{"formula": "WGa₂", "sg": "P6₃/mmc", "xc": "MACE-MPA-0 (machine-learned potential)", "frequency of the lowest Γ-point optical mode (negative values denote imaginary frequencies) [cm⁻¹]": -57.54}
{"formula": "MgScGaO4", "sg": "R3m", "case": "+4.5% uniaxial strain along [0001], other dimensions held", "xc": "TPSS", "effective mass of electrons [m_e]": 0.38}
{"formula": "GaP", "sg": "R-3m", "case": "-2.4% biaxial strain in the (10-10) plane, other dimensions held", "experimental value": "unstrained GaP (F-43m): highest zone-centre phonon 364.8 cm⁻¹ (far-infrared ellipsometry)", "xc": "GGA-PBE", "remark": "without LO-TO splitting", "ω_max(Γ) [cm⁻¹]": 475}
{"formula": "LaTaO₄ (lanthanum tantalate)", "sg": "P2/c", "case": "uniaxial strain ε = +0.5% along [001]", "xc": "PET-OMat-S (machine-learned potential)", "frequency of the lowest Γ-point optical mode (negative values denote imaginary frequencies) [cm⁻¹]": 97.20}
{"formula": "Mn₂PI", "sg": "P3m1", "xc": "r²SCAN", "remark": "not the ground state", "net magnetization [μB/atom]": 2.39}
{"formula": "In2AlGaSe6", "sg": "Cm", "xc": "MACE-MPA-0+D3(BJ) (machine-learned potential)", "B_0 [GPa]": 51}
{"formula": "NbO₂ (niobium dioxide)", "sg": "Fm3̄m", "xc": "GGA-PBEsol", "D(E) averaged from about 0.2 eV below to about 0.2 eV above E_F [states/eV per atom]": 1.159, "mean carrier speed at the Fermi energy [10⁵ m/s]": 1.938, "energy relative to the C2/m phase [meV/atom]": 169.5}
{"formula": "RbYCr₂O₆", "sg": "P4/mmm", "case": "FM", "xc": "LDA", "D(E) averaged from about 0.4 eV below to about 0.4 eV above E_F [states/eV per atom]": 0.433, "DOS spin polarization near E_F [%]": 82.67, "largest local spin magnetic moment μ_spin [μ_B]": 1.569}
{"formula": "CoCuAl", "sg": "P3m1", "xc": "GGA-PBE", "net magnetization [μB/atom]": 0.33}
{"formula": "Si₂GeSn", "sg": "P3m1", "case": "uniaxial strain ε = -1.6% along [112̄0]", "xc": "GGA-PBEsol", "mean atomic volume [Å³ per atom]": 23.8}
{"formula": "Co4Al3Fe", "sg": "P4/mmm", "xc": "MACE-MPA-0 (machine-learned potential)", "shear modulus (VRH average) [GPa]": 107.1, "Hill Young's modulus E_H [GPa]": 268.2, "elastic stiffness c11 [GPa]": 278.8, "elastic stiffness c12 [GPa]": 132.8, "elastic stiffness c13 [GPa]": 128.4, "elastic stiffness c33 [GPa]": 289.2}
{"formula": "V₁₃Ni₃", "sg": "P4/mmm", "xc": "LDA", "D(E) averaged from about 0.4 eV below to about 0.4 eV above E_F [states/eV per atom]": 1.227}